First-principles data

PET-OMat-S (machine-learned potential) gives cubic Hg2O (Pn-3m) a lowest optical phonon frequency at Γ (imaginary shown as negative) of -199.2 1/cm. PBEsol gives monoclinic La8N4S3Se3 (Pm) (biaxial ε_∥ = -0.75%, (001) plane) an electron effective mass of 0.87 mₑ. PBEsol predicts that monoclinic Y2TaNbO8 (P2) has a theoretical E_g (direct) of 3.820 eV. rVV10 predicts that trigonal BaAlSiH (P3m1) has a mean atomic volume of 21.4 A^3/atom. PBE gives CaZrO3 (Cm) (-1.6% biaxial strain in the (010) plane) a mean atomic volume of 13.2 A^3/atom. In the lab, unstrained CaZrO3 (Pm-3m) shows a volume of 12.99 Å³/atom (diffraction). mBJ predicts that orthorhombic Al8AsPSb6 (Amm2) has an electron effective mass of 0.27 mₑ. MACE-MPA-0 (machine-learned potential) gives hexagonal LaIr3Ge2 (P6/mmm) (uniaxially strained by -1.5% along [1-100]) a strain energy of 3.159 meV per atom and a σ_uniaxial (tensile > 0) of -3.768 GPa. AM05 predicts that rock-salt ScN (Fm-3m) (+3% uniaxial strain along [001]) has a mean atomic volume of 11.4 A^3/atom. Experiment gives unstrained ScN (Fm-3m) a volume of 10.94 Å³/atom (diffraction).